First-principles data

Task: estimate the DFT-PBEsol result for Sr₂TiMnO₆ [Fm3̄m, no. 225] (remark: not the ground state).
Answer: ΔEf -2.85 eV per atom

Q: What does PBE+U give for Tl3MnF6 [R-3]?
A: The cell length a is 10.73 Å and the lattice parameter c is 12.34 Å.

Task: estimate the DFT-PBEsol result for Li₂Si [R3̄m, no. 166] (-3% uniaxial strain along [0001]).
Answer: cell length a 4.348 Å, lattice parameter c 17.84 Å, ρ_calc 1.432 g/cc, average nearest-neighbour interatomic distance 2.467 Å, smallest first-neighbour distance of lithium 2.541 Å and distance from Li to its farthest first-shell neighbor 3.104 Å
Experimentally, unstrained Li2Si (C2/m) has a density of 1.364 g/cm³.

Q: What does DFT-PBEsol give for Co₃Pt₂Ni₃ [Pm, no. 6]?
A: The ΔEf is 0.04 eV per atom.

Q: What does PBE+D3(BJ) give for PtSeTe [P3m1, no. 156] (at 3 GPa)?
A: The Fermi-level density of states is 0.357 states/eV per atom.

Q: What does SCAN give for Sn₂SiGeO₈ [Imm2, no. 44]?
A: The theoretical bandgap energy is 2.27 eV.

Q: What does SevenNet-l3i5 (machine-learned potential) give for BaSrNb2O6 [P4/mmm]?
A: The Hill shear modulus is 72.64 GPa, the aggregate Young's modulus Y (VRH) is 190.5 GPa, the elastic stiffness constant C11 is 318.3 GPa, the elastic stiffness constant C12 is 94.86 GPa, the elastic stiffness constant C13 is 92.57 GPa and the elastic stiffness constant C33 is 316.3 GPa.

Q: What does non-SCC DFTB (tight binding) give for 3C-SiC [F-43m] (+3% biaxial strain in the (001) plane) (remark: without LO-TO splitting)?
A: The top zone-centre optical mode is 597 1/cm.
In experiments on unstrained SiC (3C (zinc blende), F-43m), the highest zone-centre phonon is 797.5 cm⁻¹ (292 K, FTIR reflectance).

Task: estimate the LAK result for BaSrZrTiO₆ [Pmmm, no. 47].
Answer: theoretical bandgap energy 2.91 eV

Q: What does optB88-vdW give for SrRuN₂ [P4/nmm, no. 129]?
A: The minimum optical phonon frequency ω_min at the Γ point (imaginary modes negative) is 85.50 1/cm.

Q: What does DFT-PBEsol give for beta-Ge₃N₄ [P6₃/m, no. 176]?
A: The CBM effective mass is 0.25 m_0.

Q: What does MACE-MPA-0 (machine-learned potential) give for Ta₂NbN₃ [P6̄2m, no. 189]?
A: The volume is 11.2 Å³ per atom.

Task: estimate the DFT-PBEsol result for NaSb2 [Fd-3m] (on the lattice of NaBi2) (remark: doubtful).
Answer: electronic density of states near the Fermi level (within about 0.2 eV) 0.379 states/eV per atom

Q: What does DFT-PBEsol give for ZrTi₃Nb₂N₆ [P4/mmm, no. 123]?
A: The electronic density of states near the Fermi level (within about 0.4 eV) is 0.429 states/eV per atom.

Q: What does DFT-PBE give for In₃Ga₃As₅Sb [Cm, no. 8] (+1.5% uniaxial strain along [010])?
A: The distance from Sb to its farthest first-shell neighbor is 2.812 Å and the average transverse strain is -0.376 %.

Task: estimate the DFT-PBE result for RuIr₂NbO₈ [Cmm2, no. 35].
Answer: ΔEf -1.30 eV per atom